DFT results

- GaMgNO (#29): r²SCAN net moment 0.00 μB per atom
- chalcopyrite-type GeP$_2$Zn: r²SCAN+rVV10 lattice thermal conductivity along a at 300 K by the Boltzmann equation in r2SCAN 44.24 W/(m K), lattice thermal conductivity along b at 300 K by the Boltzmann equation in r2SCAN 44.24 W/(m K), lattice thermal conductivity along c at 300 K by the Boltzmann equation in r2SCAN 42.35 W/(m K), free path beyond which half of the heat is carried at 300 K by the Boltzmann equation in r2SCAN 496.2 nm, mean lattice thermal conductivity with one isotope of each element at 300 K by the Boltzmann equation in r2SCAN 47.80 W/(m K), share of the heat-carrying phonons' scattering that is by four-phonon collisions at 300 K by the Boltzmann equation in r2SCAN 9.4 % [observed: thermal conductivity 35 W/(m K) (single crystal, in the basal plane), thermal conductivity 36 W/(m K) (chalcopyrite, single crystal, along c)]
- Er$_2$O$_{12}$S$_3$ (#60): HSE volume 16.0 Å³ per atom [observed: volume 16.20 Å³/atom (diffraction)]
- PtTa (#123): r²SCAN, from the Fermi surface mean plasma frequency 6.58 eV
- CuGa3As2Te2 (P-4m2): r²SCAN logarithmic mean energy of the phonons that couple with 0.05 holes per atom in r2SCAN 9.9 meV
- (301) Ga$_5$Mg$_2$ surface (#139): r²SCAN surface energy 0.79 J/m²
- Co$_2$Ga$_2$Ge (#164): r²SCAN+rVV10 net moment 0.00 μB per atom
- O$_7$Rb$_2$W$_2$ (#14): r²SCAN+U density 6.34 g/cm³, energy above competing phases -21 meV/atom
- BaSn$_3$ (#194): r²SCAN, harmonic root-mean-square displacement of Sn along one axis at 298 K by r2SCAN 0.1246 Å
- hexagonal Na$_3$P: AMSET without the carriers' screening of phonons (r²SCAN's bands fitted to HSE06's, with spin-orbit coupling) mobility of holes at 600 K by AMSET 2 cm²/(V s), peak power factor with holes at 600 K by AMSET 8.7 μW/(cm K²), Seebeck coefficient with 10¹⁹ holes per cm³ at 600 K by AMSET 563 μV/K, peak figure of merit with holes at 600 K for an assumed lattice 0.40, mobility of holes at 600 K by AMSET along the second-best axis 3 cm²/(V s), rate at which polar phonons scatter holes in the pure crystal at 600 K 401.2 per ps
- BaGe$_2$Ru$_2$ (#70): r²SCAN bulk modulus 104 GPa
- Cu$_4$MnSe$_4$ (#121): r²SCAN density 5.95 g/cm³, energy above competing phases 21 meV/atom, cohesive energy 3.56 eV/atom, states at Fermi level 0.47 per eV per atom
- Al$_3$CuSi$_2$Y$_3$ (#189): r²SCAN highest vibration at Γ, without the longitudinal shift 312 cm⁻¹, lowest optical vibration 125 cm⁻¹, root-mean-square frequency of the vibrations 215.5 cm⁻¹
- double perovskite La$_2$MgMnO$_6$, temperature: 300, grain: 50: r²SCAN+U share of the heat-carrying phonons' scattering that is by four-phonon collisions at 300 K by the Boltzmann equation in r2SCAN+U 7.9 %, free path beyond which half of the heat is carried at 300 K by the Boltzmann equation in r2SCAN+U 21.8 nm, share of the lattice thermal conductivity in r2SCAN+U at 300 K that is left in grains of 50 nm 67.3 %
- HfZr2O (Pnna): r²SCAN+rVV10 bulk modulus 149 GPa
- Bi$_3$Mo$_2$O$_{12}$Sb (#1): r²SCAN bulk modulus 46 GPa
- HScSn (#62): r²SCAN bulk modulus 60 GPa
- AcHg2O (P4/nmm): r²SCAN net moment 0.00 μB per atom
- As$_2$FeV (#26): r²SCAN density 6.87 g/cm³, energy above competing phases 37 meV/atom, cohesive energy 4.11 eV/atom, states at Fermi level 0.40 per eV per atom
- Mg$_3$Nb$_2$O$_8$ (#88): G0W0 with spin-orbit coupling calculated band gap 5.91 eV
- Ag$_2$O$_6$TeTi (#146): r²SCAN+rVV10 energy of formation -1.52 eV per atom
- PdRe$_2$Ti$_3$ (#123): r²SCAN volume 15.2 Å³ per atom
- In$_2$Te$_6$Zn$_3$ (#5): r²SCAN+U calculated band gap 1.21 eV
- CaSn$_4$Te$_5$ (#166): r²SCAN+rVV10 energy of formation -0.58 eV per atom
- α-Ge$_3$N$_4$: r²SCAN lattice thermal conductivity along a at 300 K by the Boltzmann equation in r2SCAN 38.62 W/(m K), lattice thermal conductivity along b at 300 K by the Boltzmann equation in r2SCAN 38.62 W/(m K), lattice thermal conductivity along c at 300 K by the Boltzmann equation in r2SCAN 59.23 W/(m K), free path beyond which half of the heat is carried at 300 K by the Boltzmann equation in r2SCAN 347.7 nm, mean lattice thermal conductivity with one isotope of each element at 300 K by the Boltzmann equation in r2SCAN 49.41 W/(m K), share of the heat-carrying phonons' scattering that is by four-phonon collisions at 300 K by the Boltzmann equation in r2SCAN 2.8 %
- (211) γ-BrCu surface: r²SCAN surface energy 0.12 J/m²
- CaCuO$_8$P$_2$Sr (#2): r²SCAN+U energy of formation -2.75 eV per atom
- Ni$_3$S$_8$Ta$_2$ (#55): r²SCAN+rVV10 net moment 0.00 μB per atom
- O$_8$Se$_2$VY (#14): r²SCAN volume 16.2 Å³ per atom [observed: O8Se2VY (Aem2): volume 12.89 Å³/atom (298 K, diffraction)]
- Sc$_2$YZn (#62): r²SCAN (remark: the magnetic order is undecided) largest atomic moment 0.17 μB, magnetisation 0.09 T, size of the spin polarisation at Fermi level 3 %
- Mo2TeSe3 (P3m1): rev-vdW-DF2 net moment 0.00 μB per atom
- Cu$_3$S$_3$Sb (#19): r²SCAN+rVV10 density 5.20 g/cm³, energy above competing phases 43 meV/atom, cohesive energy 3.76 eV/atom [observed: Cu3S3Sb (skinnerite, P21/c): density 5.1 g/cm³ (calculated from X-ray cell)]